{"compound": "orthorhombic tridymite (SiO₂)", "space_group": "C222₁", "method": "r2SCAN meta-GGA", "volume [Å³ per atom]": 15, "experiment": "volume = 15.08 Å³/atom (diffraction)"}
{"compound": "LiSi₂N₃", "space_group": "Cmc2₁", "method": "DFT-LDA", "volume [Å³ per atom]": 10}
{"compound": "Zn₂SSe", "space_group": "P3m1", "method": "DFT (PBEsol)", "volume [Å³ per atom]": 21}
{"compound": "Th₂Cu", "space_group": "I4/mcm", "method": "DFT (PBEsol)", "volume [Å³ per atom]": 24, "experiment": "volume = 26.00 Å³/atom (diffraction)"}
{"compound": "In₄PSb₃", "space_group": "Amm2", "method": "vdW-DF-cx", "volume [Å³ per atom]": 33}
{"compound": "Sn3SiGe4", "space_group": "P-43m", "method": "DFT (PBE)", "volume [Å³ per atom]": 28}
{"compound": "Mg₂HfZrO₆", "space_group": "R3", "method": "MACE-MPA-0 (machine-learned potential)", "volume [Å³ per atom]": 12}
{"compound": "SrLaGaO₄", "space_group": "I4mm", "method": "DFT (PBEsol)", "volume [Å³ per atom]": 13}
{"compound": "Cu₄BiSb₃S₈", "space_group": "Pm", "method": "DFT (PBEsol)", "volume [Å³ per atom]": 20}
{"compound": "RuCuAl₄", "space_group": "I422", "method": "PET-MAD-S 1.6 (machine-learned potential)", "volume [Å³ per atom]": 16}
{"compound": "Na₄SiGeO₆", "space_group": "Cm", "method": "DFT (PBE)", "volume [Å³ per atom]": 14}
{"compound": "SrPbTiSnO₆", "space_group": "F4̄3m", "method": "revPBE", "volume [Å³ per atom]": 13}
{"compound": "TiNbSi₄", "space_group": "F222", "method": "DFT (PBEsol)", "volume [Å³ per atom]": 14}
{"compound": "HgMg₄Te₅", "space_group": "I4̄", "method": "r2SCAN meta-GGA", "volume [Å³ per atom]": 34}
{"compound": "SnWO₅", "space_group": "Pmc2₁", "method": "r2SCAN+SOC", "volume [Å³ per atom]": 16}
{"compound": "TiSnO₄", "space_group": "I4̄m2", "method": "r2SCAN meta-GGA", "volume [Å³ per atom]": 13}